formula & symmetry & case & method & remark & result & observed \\
\hline
Mg2Si3O8(110) surface & C2/m, no. 12 & t_film = 4.7 Å & HISS & - & ionization potential 9.70 eV & - \\
In2CrS4 & Imma, no. 74 & - & DFT (r2SCAN) & - & density of states within about 0.4 eV of the Fermi level 0.311 states/eV per atom; spin polarisation near the Fermi level 46.91 %; largest spin moment on one atom 3.410 μB & - \\
ordered PdSe0.5S1.5 & P21, no. 4 & point defect As_Se, 1/4 substitution & DFT (r2SCAN) & - & density of states within about 0.4 eV of the Fermi level 0.220 states/eV per atom & - \\
Zn2PBr & I-42d & Sb substituting for P, 1 in 10 & DFT-PBEsol & - & computed widest gap near the Fermi level 1.530 eV; computed gap between filled and empty levels 1.530 eV & - \\
GaZnMn2(110) surface & Fm-3m, no. 225 & t_film = 8.3 Å & DFT (r2SCAN) & - & net moment 1.94 μB per atom & - \\
CoB & I41/amd & (110) surface, 4.1 Å film & DFT (LDA) & doubtful: it includes the strain energy of another functional's geometry & surface energy 2.77 J/m² & - \\
TiHfSi(10-10) surface & P-62m, no. 189 & t_film = 18.0 Å & DFT-PBEsol & - & density of states within about 0.2 eV of the Fermi level 0.763 states/eV per atom & - \\
Cu6NbWTe8 & P-4m2 & - & HSE12s & - & density of states within about 0.4 eV of the Fermi level 0.420 states/eV per atom & - \\
SbNO & Cc, no. 9 & - & vdW-DF2 & - & mean electron mass 0.49 electron masses & - \\
CoGdSi3(100) surface & I4mm, no. 107 & t_film = 8.1 Å & DFT (r2SCAN) & - & surface energy 1.37 J/m² & - \\
NiMoB2(001) surface & Pnma, no. 62 & t_film = 4.5 Å & DFT-PBEsol & - & surface energy 2.54 J/m² & - \\
TlMnAsI6 & P312 & (11-20) surface, 11.0 Å film & DFT (r2SCAN) & - & net moment 0.56 μB per atom & - \\
Ru5CuAl6 & C2/m & Pb substituting for Al (next to 6 Al, 2 Cu and 6 Ru), 1 in 12 & PET-OMAD-S (machine-learned potential) & - & substitution energy 3.06 eV & - \\
FeMn2(001) surface & C2/c, no. 15 & t_film = 5.9 Å & vdW-DF-cx & doubtful & work function 4.94 eV & - \\
Na3Ba2CaSb2Bi & Amm2, no. 38 & - & hybrid DFT (HSE06) & - & computed band gap 1.39 eV & - \\
CdBeSe2(100) surface & Pna21, no. 33 & t_film = 13.5 Å & DFT-PBEsol & - & electron affinity 3.91 eV & - \\
Ti2Nb5Mo & I4/mmm & (100) surface, 6.8 Å film & rev-vdW-DF2 & doubtful: it includes the strain energy of another functional's geometry & surface energy 2.31 J/m² & - \\
KTaO3 (potassium tantalum oxide) & C2/m, no. 12 & point defect V_K (q = 0), calculated in a cell of 30 atoms & GAM & - & computed widest gap near the Fermi level 3.021 eV; computed gap between filled and empty levels 0.711 eV & undoped KTaO3 (Pm-3m): band gap = 3.5 eV (powder, diffuse reflectance) \\
NbTaC & P3m1, no. 156 & point defect Sc_Nb (site 4 of 5), 20% Sc substitution & DFT (r2SCAN) & - & density of states within about 0.4 eV of the Fermi level 0.426 states/eV per atom & - \\
SrAgCu2Sb2 & P-3m1 & (10-10) surface, 7.6 Å film & DFT-PBEsol & - & surface energy 0.82 J/m² & - \\
GaMgAs(001) surface & C2, no. 5 & t_film = 22.5 Å & MACE-MPA-0 (machine-learned potential) & doubtful & surface energy 0.37 J/m² & - \\
Zr2Rh2Au & P4/mbm & Mo substituting for Zr, 1 in 12 & MS1 & - & density of states within about 0.4 eV of the Fermi level 0.648 states/eV per atom & - \\
Rb2NbCl6 & Fm-3m & (111) surface, 5.7 Å film & DFT-PBEsol & - & work function 3.92 eV & - \\
Sr2Zn6Ga3 & - & (10-10) film, about 13 Å thick (on the ordered crystal's own axes) & DFT-PBEsol & - & work function 3.27 eV & - \\
Ni3Co2(110) surface & I4/mmm, no. 139 & t_film = 5.2 Å & DFT (r2SCAN) & doubtful: it includes the strain energy of another functional's geometry & surface energy 2.52 J/m² & - \\
ordered Ba0.8Ca0.2Te & - & (11-20) surface slab, t_film ≈ 10 Å, surface ∥ parent {110}_cubic, outermost Ba → Sr & HISS & - & computed smallest direct gap 2.702 eV & - \\
InGaZnO4 (indium gallium zinc oxide) & R3m, no. 160 & point defect Ir_Ga, 1/4 substitution & HLE16 & doubtful & computed widest gap near the Fermi level 0.748 eV & undoped InGaZnO4 (R-3m): band gap = 3.5 eV (single crystal) \\
CuPt-ordered InP0.5As0.5(11-20) surface & R3m, no. 160 & t_film = 8.5 Å & DFT-PBEsol & - & electron affinity 4.01 eV & - \\
In7AlSb8 & P1 & - & DFT (r2SCAN) & - & lattice constant a 4.625 Å; lattice constant b 10.23 Å; lattice constant c 12.17 Å & - \\
HgCd5S3Te3 & Cm, no. 8 & - & Stillinger-Weber (force field) & - & volume 29.1 Å³ per atom & - \\
AcSCl(110) surface & F-43m, no. 216 & t_film = 7.4 Å & DFT (r2SCAN) & - & electron affinity 1.44 eV & - \\
Zr2HfN & R-3m, no. 166 & point defect C_N, 1/7 substitution & hybrid DFT (HSE06) & doubtful: it includes the strain energy of another functional's geometry & substitution energy 1.66 eV & - \\